| Crystal | Space group | Case | Method | Remark | Highest zone-center phonon [cm⁻¹] | experimental value |
|---|---|---|---|---|---|---|
| ordered Cd<sub>0.5</sub>Zn<sub>0.5</sub>Te | P3m1, No. 156 | (0001) plane strained biaxially by -1.5% | bond-order (force field) | without LO-TO splitting | 230 | - |
| TiW | Cmme | - | EAM (force field) | without LO-TO splitting | 282 | - |
| CsCl-type HfRu | - | (110) plane strained biaxially by -2% | MACE-MPA-0 (machine-learned potential) | without LO-TO splitting | 168 | - |
| CuAu-ordered In<sub>0.5</sub>Ga<sub>0.5</sub>P | P-4m2, No. 115 | uniaxial [110] strain of +1.5% | DFT (PBEsol) | without LO-TO splitting | 334 | unstrained In0.5Ga0.5P (alloy, F-43m): highest zone-centre phonon = 372 cm⁻¹ (infrared transmission) |